compound  symmetry  case  experiment  method  volume per atom [Å³ per atom]
Pd7 Se2  P2_1/c  -  volume 15.45 Å³/atom (diffraction)  r2SCAN  15.8
W0.949Sn0.051S2  R3m  random alloy  -  r2SCAN+rVV10  18.4
ordered Hf0.75Ti0.25O2  P-1  -  -  r2SCAN  11.1
Pd1 Rh1 Sr6  C2/m  -  -  r2SCAN+rVV10  41.6
Cl1 I3 Te1  Pmn2_1  -  -  r2SCAN+rVV10  39.7
InGeTe3  R-3  -  -  r2SCAN+rVV10  31.8
B4 Ba7 S13  C2/c  -  volume 25.84 Å³/atom (diffraction)  r2SCAN+rVV10  25.6
Ba6 N2 Rh1  C2/m  -  -  r2SCAN+rVV10  37.1
Ga1 Sc3 Te6  Cmc2_1  -  -  r2SCAN+rVV10  28.8
Ga0.867B0.133N  P63mc  random alloy  -  r2SCAN  10.6
Mg1 Ni2 O5  Cmcm  -  -  r2SCAN  12.8
Zn0.733Pd0.267S  F-43m  random substitutional alloy  -  r2SCAN  19.3
Nb2CAs MAX phase  P63/mmc  -  -  r2SCAN  14.4
Cl8 Li1 Sc3  R-3m  -  -  r2SCAN+rVV10  22.5
BiMg2MnO6  R3  -  -  r2SCAN  11.0
ScNb0.1Ta0.9O4  P2/c  random substitutional alloy  -  r2SCAN  11.6
Ca1 P1 Pt1  Pmc2_1  -  -  r2SCAN  19.7
Bi1 Li1 P2 S6  P-1  -  -  r2SCAN+rVV10  21.4
PdVSe4  C2/m  -  -  r2SCAN+rVV10  20.5
Fe5 O7  C2/m  -  -  r2SCAN  9.5
F4 Ge1  I4/mmm  -  F4 Ge1 (I-43m): volume 16.50 Å³/atom (diffraction)  r2SCAN+rVV10  11.1
Ti0.641Zr0.359S2  P-3m1  random substitutional alloy  -  r2SCAN+rVV10  20.6
YGe0.75Co0.25  Cmcm  random substitutional alloy  -  r2SCAN  22.5
Al2 I1 La2  P6_3/mmc  -  volume 29.14 Å³/atom (diffraction)  r2SCAN+rVV10  29.4